Calculations on RbKBaSnI6 (R3) with MACE-MPA-0 (machine-learned potential) yield a V/N of 51.6 A^3/atom.
Calculations on Y4CuAg3Sn2 (Cm) with DFT (PBEsol) yield a V/N of 22.3 A^3/atom.
With PBEsol+SOC, we obtain for Ba2LaRuO6 (P-1) (at a pressure of 16 GPa) (remark: not the ground state) a largest local magnetic moment (spin contribution) of 1.869 μB and a largest orbital moment magnitude on any atom of 0.033 μB. In experiments on Ba2LaRuO6 (P-1) at ambient pressure, the ordered moment is 1.96 μB (powder, for Ru, neutron diffraction).
Calculations on Pd2InAl (P4/mmm) with DFT (PBEsol) yield a bulk modulus K of 148 GPa.
With DFT (r2SCAN), we obtain for GaAl3N2Sb2 (Cmm2) a wavenumber of the lowest-lying optical phonon at the Brillouin zone centre (negative if imaginary) of -94.13 1/cm.
Calculations on V2TeSe3 (P-3m1) with rVV10 yield a bulk modulus K of 37 GPa.
With DFT (PBEsol), we obtain for AlB2-type zirconium diboride (P6/mmm) an electronic density of states near the Fermi level (within about 0.4 eV) of 0.107 states/eV per atom, a directionally averaged bare plasma frequency of 4.471 eV, an ab-plane unscreened plasma frequency of 4.529 eV, a c-axis Drude plasma frequency of 4.353 eV, an orientation-averaged ρλ product of 22.72 10⁻¹⁶ Ω m² and a (ρλ)_ab of 22.13 10⁻¹⁶ Ω m².
Calculations on Nb2Te (P4/nmm) with HSE06+D3(BJ) yield a computed band-gap energy of 0.00 eV.
Calculations on titanium triselenide (P21/m) (+3.6% shear deformation between [010] and [100]) with HSE06+D3(BJ) yield a computed band-gap energy of 0.41 eV.
Calculations on InGaAl3N5 (Imm2) with DFT (PBEsol) yield a ΔHf of -0.95 eV atom⁻¹.
With WC, we obtain for K2LiYI6 (R3) (remark: doubtful: it includes the strain energy of another functional's geometry) a ΔHf of -1.80 eV atom⁻¹.
With DFT (PBEsol), we obtain for Ga2SbS4 (I4/m) (+1.6% (001) biaxial strain) a V/N of 23.1 A^3/atom.
With DFT (LDA), we obtain for Cs2Li4BiSb (Pmm2) an electron band mass of 0.16 m0.
With DFT (LDA), we obtain for NbNi (P4/mmm) (on the lattice of VNi) (remark: without LO-TO splitting) a maximum zone-center phonon frequency (no LO-TO splitting) of 359 1/cm.
With DFT (LDA), we obtain for K2InBr5 (C2) a hole effective mass (harmonic mean over directions) of 3.009 m0.
With DFT (LDA), we obtain for CrNi (P4/mmm) a ΔHf of 0.02 eV atom⁻¹.
Calculations on LuYO3 (P21/m) with r2SCAN+D3(BJ) (remark: without LO-TO splitting) yield a maximum zone-center phonon frequency (no LO-TO splitting) of 648 1/cm.
Calculations on RhCu2Ag2 (C2/m) with HSE12s yield an electronic density of states near the Fermi level (within about 0.4 eV) of 0.287 states/eV per atom and a highest phonon frequency at q = 0 for the cell used in the calculation of 192.7 1/cm.
Calculations on NaIn2BiI6 (R3) with DFT (r2SCAN) yield a V/N of 44.1 A^3/atom.
Calculations on Ta5Ru3 (Cmmm) with SCAN yield an electronic density of states near the Fermi level (within about 0.2 eV) of 0.565 states/eV per atom.
Calculations on Hg2Tl4ClF3 (C222) with PET-MAD-S 1.6 (machine-learned potential) yield a ΔHf of -1.30 eV atom⁻¹.
Calculations on Pd3CuIn2 (P4/mmm) with hybrid DFT (HSE06) yield an electronic density of states near the Fermi level (within about 0.2 eV) of 0.302 states/eV per atom.
Calculations on InPb (P4/mmm) (on the lattice of InSn) with hybrid DFT (HSE06) yield a wavenumber of the lowest-lying optical phonon at the Brillouin zone centre (negative if imaginary) of 31.69 1/cm.
With HSEsol, we obtain for dititanium carbide (Pbcn) an electronic density of states near the Fermi level (within about 0.4 eV) of 0.478 states/eV per atom.